Simulation summary

AuAlTe2 (space group R3m), Pb substituting for Al, 1 in 7 by GGA-PBEsol → length of lattice vector a 4.486 angstrom, unit-cell parameter c 21.11 angstrom, mean dopant-site bond length (CN = 4) 3.101 angstrom, volume change per atom 1.618 %
Ga2Al3P4As (space group R3m), (11-20) surface, 7.8 Å film by PET-OMAD-S (machine-learned potential) → surface energy σ 0.90 J/m2
β-Si<sub>3</sub>N<sub>4</sub>(0001) slab, film 5.9 angstroms in thickness by non-SCC DFTB (tight binding) → surface energy σ 1.60 J/m2; vs expt.: Si3N4 (phase not stated): mean surface energy 1.8 J/m² (clean powder)
trigonal HgCdSeTe(11-20) slab (space group P3m1, trigonal), film 4.4 angstroms in thickness by PET-OMat-S (machine-learned potential) → surface energy σ 0.10 J/m2
trigonal GaInSe<sub>2</sub> (space group P3m1, trigonal), sheet, 1L by r²SCAN+D3(BJ) (remark: doubtful) → electron affinity 4.28 eV
monoclinic Sn<sub>4</sub>Ni<sub>3</sub>(110) slab (space group C2/m, monoclinic), film 11.4 angstroms in thickness by optB88-vdW → density of states N(E) averaged over approximately E<sub>F</sub> ± 0.2 eV 0.668 states/eV per atom
trigonal Co<sub>3</sub>Ti<sub>3</sub>GeSi<sub>2</sub> (space group P31m, trigonal), neutral antisite germanium on the silicon sublattice (Ge<sub>Si</sub>), 27-atom supercell, referenced to the pure elements by rSCAN (remark: doubtful: it includes the strain energy of another functional's geometry) → defect formation energy 0.50 eV
cuprite-type Ag<sub>2</sub>O by DFT-LDA → cell volume per atom 16.6 A^3/atom; vs expt.: volume 17.50 Å³/atom (diffraction)
orthorhombic ZnAs(100) slab (space group Pbca, orthorhombic), film 8.6 angstroms in thickness by BLYP+D3 → valence band maximum below the vacuum level 4.74 eV
triclinic Al<sub>9</sub>NbTi<sub>2</sub> (space group P-1, triclinic), neutral aluminum vacancy (V<sub>Al</sub>) (site 4 of 4), 24-atom supercell, referenced to the pure elements by revPBE (remark: doubtful: it includes the strain energy of another functional's geometry) → defect formation energy 2.25 eV
Cs2SnGeBr4Cl2 (space group Pmmm) by GGA-PBEsol (remark: doubtful: the cell and its end members may not have kept one structure) → formation energy referenced to the P4/mmm phases of Cs<sub>2</sub>SnGeBr<sub>6</sub> and Cs<sub>2</sub>SnGeCl<sub>6</sub> 8.857 meV per atom
4H-SiC (space group P63mc), (10-10) surface, 5.3 Å film, hydrogen-capped by PBE+D3 → electron affinity 1.94 eV
monoclinic ZrHfH<sub>4</sub>(010) slab (space group C2/m, monoclinic), film 5.3 angstroms in thickness by GGA-PBE → density of states N(E) averaged over approximately E<sub>F</sub> ± 0.2 eV 0.334 states/eV per atom
B2 CoBe(110) slab, film 3.6 angstroms in thickness by MACE-MPA-0 (machine-learned potential) → surface energy σ 2.72 J/m2
NiAs-type TiS by GGA-PBEsol → ΔE<sub>f</sub> -1.61 eV per atom; vs expt.: formation enthalpy -271.96 kJ/mol (NiAs type, 298 K)
rutile GeO<sub>2</sub>(110) slab, film 12.5 angstroms in thickness by MACE-MPA-0 (machine-learned potential) → surface energy σ 0.92 J/m2
δ-MoN (space group P6<sub>3</sub>mc, hexagonal), oxygen incorporated on the nitrogen sublattice (O<sub>N</sub>) (site 2 of 2), sublattice concentration 1/16 by GGA-PBE → length of lattice vector a 5.737 angstrom, unit-cell parameter c 5.684 angstrom, mean dopant-site bond length (CN = 6) 2.245 angstrom, volume change per atom 0.209 %
orthorhombic SnSi<sub>4</sub>Ge<sub>5</sub> (space group Imm2, orthorhombic), neutral antisite tin on the silicon sublattice (Sn<sub>Si</sub>) (site 1 of 4), 30-atom supercell, referenced to the pure elements by GGA-PBEsol → defect formation energy 0.15 eV
monoclinic ReMoS<sub>4</sub> (space group Pm, monoclinic), sheet, 1L by DFT-LDA → work function φ 4.76 eV
tetragonal Ag<sub>2</sub>SrSi<sub>2</sub>(100) slab (space group I4/mmm, tetragonal), film 6.6 angstroms in thickness by GGA-PBE → surface energy σ 0.93 J/m2
monoclinic ZnHgS<sub>2</sub> (space group P2, monoclinic) by r2SCAN meta-GGA → length of lattice vector a 6.881 angstrom, b-axis length 3.920 angstrom, unit-cell parameter c 9.087 angstrom, angle β between the conventional lattice vectors a and c 91.13 °
monoclinic SnSi<sub>4</sub>GeC<sub>4</sub> (space group Cm, monoclinic) by PET-OMAD-S (machine-learned potential) → ΔE<sub>f</sub> 0.16 eV per atom
orthorhombic Al<sub>2</sub>GaSc<sub>2</sub>N<sub>5</sub> (space group Imm2, orthorhombic) by PET-OMat-S (machine-learned potential) → K<sub>0</sub> 158 GPa
rhombohedral GeSiO<sub>3</sub> (space group R-3, rhombohedral), sheet, 2 ML by DFT-LDA → effective mass of electrons 1.05 m₀
hexagonal Ru<sub>3</sub>LaSi<sub>2</sub> (space group P6/mmm, hexagonal) by RPBE → density of states N(E) averaged over approximately E<sub>F</sub> ± 0.4 eV 0.851 states/eV per atom
trigonal MnNa<sub>2</sub>N<sub>2</sub>(11-20) slab (space group P-3m1, trigonal), film 7.4 angstroms in thickness by GGA-PBEsol → work function φ 1.98 eV
fcc Cu(111) slab, film 8.4 angstroms in thickness by DFT-LDA → work function φ 5.19 eV; vs expt.: work function 4.9 eV (fcc, (111) face, STM local work function spectroscopy)
GeSb2Se2Te2 (space group R3m) by rVV10 → cell volume per atom 29.7 A^3/atom
rhombohedral Ag<sub>3</sub>CuSO (space group R3m, rhombohedral) by GGA-PBE → harmonic average of the effective mass of holes over crystal directions 0.473 m₀, arithmetic mean of the Voigt and Reuss shear moduli 2.57 GPa, VRH-averaged elastic modulus E 7.59 GPa, highest zone-center phonon frequency of the computed cell 574.2 cm^-1, formation energy referenced to the P-43m phases of Ag<sub>4</sub>SO and Cu<sub>4</sub>SO -14.40 meV per atom, VRH Poisson's ratio 0.478
cubic CeB<sub>6</sub> (space group Pm-3m, cubic), lanthanum incorporated on the cerium sublattice (La<sub>Ce</sub>), sublattice concentration 1/4 by GGA-PBEsol (remark: doubtful) → density of states N(E) averaged over approximately E<sub>F</sub> ± 0.4 eV 0.557 states/eV per atom, spin polarization P close to the Fermi level 45.90 %, total magnetization of the cell 1.574 μB, largest atomic spin magnetic moment 0.469 μB
Sb<sub>2</sub>TeS<sub>2</sub>, sheet by r2SCAN meta-GGA → electron affinity 4.32 eV
PbTiTe3 (space group R3m), sheet, 1 layer by rev-vdW-DF2 → ΔE<sub>f</sub> -0.42 eV per atom